We ran GFN1-xTB (tight binding) on monoclinic ordered W0.5Mo0.5Se0.25S1.75 in Cm (+2% isotropic strain within the (100) plane) and found that its strain energy E_s is 8.754 meV/atom and its mean in-plane stress (negative in compression) is 3.888 GPa. When WSSe in P-6m2 is calculated with HSE06@PBE, the calculated VBM–CBM gap is 1.30 eV. When WSSe (P3m1) is measured, the optical gap is 1.9 eV (film, 1 layer, 0 K, photoluminescence). We ran TPSS on Ge5C in Imm2 and found that its density of states N(E) averaged over approximately E_F ± 0.2 eV is 0.080 states/eV per atom. We ran PBE+D3(BJ) on Al4Se3S in P3m1 and found that its formation energy per atom is -0.71 eV atom⁻¹. We ran rigid-ion Morse (force field) on GeSi3O8 in C2 and found that its cell volume per atom is 14.5 Å³/atom. We ran GGA-PBE on cubic W in Im-3m and found that its elastic stiffness coefficient c44 is 142.9 GPa, its polycrystalline Poisson's ratio ν (Hill average) is 0.292, its polycrystalline longitudinal elastic wave velocity v_l is 5.190 km/s, its aggregate shear-wave velocity V_S is 2.811 km/s and its Debye temperature from elastic constants is 368.8 K. In experiments on it, the C44 is 151 GPa (bcc, single crystal, 298 K), the Poisson's ratio is 0.28 (bulk), the longitudinal speed of sound is 5208 m/s (bcc, polycrystal), the transverse speed of sound is 2887 m/s, or 2.887 km/s (293 K) and the Debye temperature is 405 K (calorimetric, low-temperature limit). When a 2D sheet of ordered WS1.5Se0.5 (in the unit cell of Ti2S3Se) is calculated with GGA-PBE (remark: doubtful), the VBM depth below vacuum is 4.99 eV. When tetragonal WSiAs in P4/nmm is calculated with BLYP (remark: without LO-TO splitting), the maximum zone-center phonon frequency (no LO-TO splitting) is 392 cm⁻¹. When monoclinic Sc2AlN3 in C2/m is calculated with PET-OMAD-S (machine-learned potential), the G_Hill is 153.6 GPa, the VRH-averaged elastic modulus E is 372.1 GPa, the polycrystalline Poisson's ratio ν (Hill average) is 0.211, the polycrystalline longitudinal elastic wave velocity v_l is 9.876 km/s, the aggregate shear-wave velocity V_S is 5.977 km/s and the Debye temperature from elastic constants is 906.1 K. We ran WC on tetragonal InGa2Bi3 in I-4m2 (+3% isotropic strain within the (001) plane) and found that its density of states N(E) averaged over approximately E_F ± 0.2 eV is 0.164 states/eV per atom. When tetragonal ordered Ba0.5Ca0.5RuO3 in P4/mmm is calculated with MACE-MPA-0 (machine-learned potential) (remark: without LO-TO splitting), the maximum zone-center phonon frequency (no LO-TO splitting) is 687 cm⁻¹. When hexagonal ZnReN2 in P6_3/mmc is calculated with PET-MAD-S 1.6 (machine-learned potential) (remark: doubtful: it relaxed to a cell whose proportions differ from the given one's by over 8%), the G_Hill is 117.2 GPa, the VRH-averaged elastic modulus E is 305.6 GPa, the elastic stiffness coefficient c11 is 529.0 GPa, the elastic stiffness coefficient c12 is 190.0 GPa, the elastic stiffness coefficient c13 is 136.6 GPa and the elastic stiffness coefficient c33 is 392.3 GPa. We ran GGA-PBEsol on hexagonal Sn in P6_3/mmc and found that its Debye temperature from elastic constants is 201.3 K. Experiment gives Sn (white, I41/amd) a Debye temperature of 199 K (calorimetric). We ran GGA-PBEsol on cubic K3SbCl6 in Fm-3m and found that its electron effective mass is 0.63 m_0. When purple gold (AuAl2) (uniaxial strain ε = +1.5% along [001]) is calculated with GGA-PBEsol, the crystal density is 7.691 g/cm^3, the mean nearest-neighbour distance is 2.601 angstrom, the shortest center-to-vertex distance in the Au coordination polyhedron is 2.601 angstrom, the longest center-to-vertex distance in the Au coordination polyhedron is 2.601 angstrom and the mean transverse normal strain is -0.589 %. In experiments on unstrained AuAl2 (C1, Fm-3m), the density is 7.5 g/cm³. When 2H-Au is calculated with GGA-PBE, the density of states N(E) averaged over approximately E_F ± 0.2 eV is 0.314 states/eV per atom and the mean Fermi speed is 12.43 10⁵ m/s. We ran PET-OMat-S (machine-learned potential) on Ni2GeSi in Pm and found that its lowest optical phonon frequency at Γ (imaginary shown as negative) is 103.2 cm⁻¹. We ran GGA-PBEsol on W4FeNiB4 in C2/m and found that its lattice constant a is 8.396 angstrom, its lattice parameter b is 3.164 angstrom, its unit-cell edge length c is 8.387 angstrom, its crystal density is 14.63 g/cm^3, its mean nearest-neighbour distance is 2.088 angstrom and its β (conventional cell) is 114.5 deg. When trigonal BiNb2SbS4 in P-3m1 (in the unit cell of BiNb2AsS4) is calculated with GGA-PBE, the mean nearest-neighbour distance is 2.534 angstrom and the Sb-site bond length averaged over the 2 nearest neighbours is 2.691 angstrom. We ran LDA on monoclinic ordered Mg0.25Zn0.75O in Pm and found that its cell volume per atom is 11.6 Å³/atom. When rock-salt GeSe in Fm-3m is calculated with r²SCAN, the polycrystalline longitudinal elastic wave velocity v_l is 4.749 km/s, the aggregate shear-wave velocity V_S is 2.936 km/s and the Debye temperature from elastic constants is 343.1 K. When a 2D sheet of AlSe (uniaxial strain of +0.75% parallel to the shortest primitive vector) is calculated with HSE06@PBE, the VBM depth below vacuum is 5.50 eV. When In3GaAsP3 in Pmm2 is calculated with AM05, the cell volume per atom is 25.2 Å³/atom. When trigonal FeCoPd in P3m1 (uniaxial strain ε = -2% along [0001]) is calculated with AM05, the calculated VBM–CBM gap is 0.00 eV.